Simulation summary

According to LDA (VWN), SnReSe4 [P2/m] (at 1.5 GPa) has a magnetization M of 0.00 μ_B/atom. At the r2SCAN level, Ba3NiNb2O9 [P-3m1] shows a magnetization M of 0.13 μ_B/atom. Measurements on it find a saturation moment per atom of 0.1467 μB (polycrystal, in a saturating field, 1.4 K, high-field DC magnetization). At the r2SCAN level, a sheet of MnPS3 shows a magnetization M of 0.78 μ_B/atom. According to PBE, Lu4MnGa12 [Im-3m] has a magnetization M of 0.12 μ_B/atom. According to PBE+U, CaCr3Ti4O12 [Im-3, no. 204] has a magnetization M of 0.60 μ_B/atom. At the PBE level, gamma-Fe2SiO4 [Fd-3m] shows a magnetization M of 1.14 μ_B/atom. At the r2SCAN level, an ultrathin sheet of H2MnO2 (isotropic in-plane strain of +2%) shows a magnetization M of 1.00 μ_B/atom. According to PBE, HgV2P4O14 [P-1, no. 2] ((010)-plane biaxial strain: -3%) has a magnetization M of 0.11 μ_B/atom.